{"compound": "B1 silver(I) chloride", "method": "hybrid DFT (HSE06)", "strongest infrared line in HSE06 [cm⁻¹]": 94, "strength of the strongest infrared line in HSE06 [km/mol per formula unit]": 229, "strength per volume of all the infrared lines in HSE06 [km/mol per Å³]": 5.22, "share of the strongest infrared line in the strength of all, in HSE06 [%]": 100, "highest vibration at Γ, without the longitudinal shift, in HSE06 [cm⁻¹]": 94, "expt.": "highest zone-centre phonon = 105 cm⁻¹ (290 K, far-infrared reflection)"}
{"compound": "IrBO3", "space_group": "No. 167", "method": "a fit to the RPA's screening (on r2SCAN's bands)", "inverse range of the screening [Å⁻¹]": 1.51}
{"compound": "NbAu2CuTeSe3", "space_group": "No. 8", "system": "temperature: 300", "method": "Boltzmann equation in r2SCAN", "mean lattice thermal conductivity at 300 K by the Boltzmann equation in r2SCAN [W/(m K)]": 1.43, "lattice thermal conductivity in its worst direction at 300 K by the Boltzmann equation in r2SCAN [W/(m K)]": 1.39, "ratio of the best direction's lattice thermal conductivity to the worst's at 300 K by the Boltzmann equation in r2SCAN": 1.06, "mean width of the phonons, as a share of their frequency, at 300 K by the Boltzmann equation in r2SCAN [%]": 4.79, "share of the lattice thermal conductivity that is tunnelling between modes at 300 K by the Boltzmann equation in r2SCAN [%]": 4.09}
{"compound": "ZnHgSe2", "space_group": "No. 122", "method": "DFT (r2SCAN)", "volume [Å³ per atom]": 25.8}
{"compound": "NiAs2O4", "space_group": "No. 135", "method": "HSE06, on the structure from r2SCAN+U", "electronic permittivity": 3.91}
{"compound": "NiCs2O4", "space_group": "No. 62", "method": "r2SCAN+U", "density [g/cm³]": 4.45, "energy above competing phases [meV/atom]": 288}
{"compound": "zirconium orthosilicate", "space_group": "No. 141", "method": "DD-RSH-CAM with spin-orbit coupling", "computed band gap [eV]": 8.04, "expt.": "band gap = 6.5 eV (body-centred tetragonal, approximate experimental value)"}
{"compound": "lithium calcium orthophosphate", "space_group": "No. 159", "method": "PBEsol, for one domain at 0 K", "size of the longitudinal piezoelectric coefficient d along c [pC/N]": 0.1}
{"compound": "TaY6O12", "space_group": "No. 148", "method": "DFT (r2SCAN)", "density [g/cm³]": 5.85, "energy above competing phases [meV/atom]": 25, "cohesive energy [eV/atom]": 7.17, "states at Fermi level [per eV per atom]": 0.45}
{"compound": "Pt3SrSi", "space_group": "No. 99", "method": "DFT (PBEsol)", "volume [Å³ per atom]": 18.3}
{"compound": "Tl5IBr8", "space_group": "I-4", "method": "r2SCAN+rVV10", "bulk modulus [GPa]": 16}
{"compound": "TiScSbO6", "space_group": "No. 149", "method": "DFT (r2SCAN)", "shear modulus [GPa]": 90, "Young's modulus [GPa]": 231}
{"compound": "Nb4Ti5Cu2O21", "space_group": "No. 5", "method": "hybrid DFT (HSE06)", "electronic permittivity": 4.87}
{"compound": "Cr3CsO8", "space_group": "No. 62", "method": "HSE06, on the structure from r2SCAN+U, of the electrons alone, at long wavelengths", "birefringence": 0.244, "refractive index": 1.913}
{"compound": "Al2PtRu", "space_group": "No. 123", "system": "(102) face", "method": "DFT (r2SCAN)", "work function [eV]": 4.90}
{"compound": "Li3CrF6", "space_group": "Pna21", "method": "hybrid DFT (HSE06)", "energy of formation [eV per atom]": -3.09}
{"compound": "dilithium acetylide", "space_group": "No. 71", "method": "r2SCAN+rVV10, at 300 K with vibrations", "volume at 300 K with vibrations by r2SCAN [Å³ per atom]": 11.96, "expt.": "volume = 11.99 Å³/atom (diffraction)"}
{"compound": "Hf2CdSrN4", "space_group": "No. 166", "method": "r2SCAN+rVV10", "net moment [μB per atom]": 0.00}
{"compound": "Zr3Sm2O9", "space_group": "No. 2", "method": "DFT (r2SCAN)", "energy of formation [eV per atom]": -3.76}
{"compound": "AlGa2Be8Ag3O14", "space_group": "No. 164", "method": "DFT (r2SCAN)", "volume [Å³ per atom]": 8.8}
{"compound": "K2Cu3Se4O12", "space_group": "No. 2", "system": "temperature: 300", "method": "r2SCAN+U", "share of the heat-carrying phonons' scattering that is by four-phonon collisions at 300 K by the Boltzmann equation in r2SCAN+U [%]": 24.0, "free path beyond which half of the heat is carried at 300 K by the Boltzmann equation in r2SCAN+U [nm]": 7.4}
{"compound": "Sc3Tb4Se7", "space_group": "No. 166", "method": "DFT (r2SCAN)", "volume [Å³ per atom]": 22.4}
{"compound": "Bi3Li4", "space_group": "No. 123", "method": "r2SCAN, from the optical spectrum", "plasma energy of the free electrons [eV]": 6.21}
{"compound": "Pb8CuCs7", "space_group": "No. 205", "method": "r2SCAN+rVV10", "volume [Å³ per atom]": 46.6}